Benchmark for half-Heusler ErAuSn (F-43m)

### Lattice constant a
| source | value | notes |
|---|---|---|
| GGA-PBEsol | 6.661 Å | calculated |
| measured | 6.605 Å | powder X-ray diffraction |
| measured | 6.606 Å | MgAgAs type, X-ray powder diffraction |

### Volume
| source | value | notes |
|---|---|---|
| GGA-PBEsol | 24.6 Å³/atom | calculated |
| r2SCAN meta-GGA | 24.38 Å³/atom | calculated |
| SevenNet-0 (machine-learned potential) | 25.17 Å³/atom | calculated |
| r2SCAN+rVV10 | 24.13 Å³/atom | calculated |
| PBEsol+U | 23.95 Å³/atom | calculated |
| PET-OMat-S (machine-learned potential) | 24.91 Å³/atom | calculated |
| measured | 24.02 Å³/atom | diffraction |